[PBE+D3(BJ)] ordered Hf0.5Zr0.5Cl4 (space group No. 3), (100) biaxial strain, ε = -1%: computed lowest direct band-gap energy E_dir = 3.571 eV
[DFT-HSE06] ordered ZrSe1.5Te0.5, nanosheet: computed lowest direct band-gap energy E_dir = 0.926 eV
[GW (G0W0 from PBEsol)] ferroelectric orthorhombic zirconia, external pressure of 7.5 GPa: computed lowest direct band-gap energy E_dir = 5.630 eV [measured: ZrO2 (monoclinic, P21/c) at ambient pressure: smallest direct gap = 5.3 eV (electron energy loss spectroscopy)]
[r²SCAN+D3(BJ)] Mo4S3Se4Te (space group Cm), -1.6% uniaxial strain along [010]: computed lowest direct band-gap energy E_dir = 1.214 eV
[DFT-PBEsol] C2SiN4 (space group No. 6): computed lowest direct band-gap energy E_dir = 2.255 eV
[HSE06@PBE] BeF2 (beryllium fluoride) (space group No. 225): computed lowest direct band-gap energy E_dir = 9.849 eV
[HSE06@PBE] potassium barium iodide (KBaI3) (space group No. 127): computed lowest direct band-gap energy E_dir = 4.162 eV
[PBE0@PBE] ordered Al1.5In0.5O3 (space group No. 7): computed lowest direct band-gap energy E_dir = 6.060 eV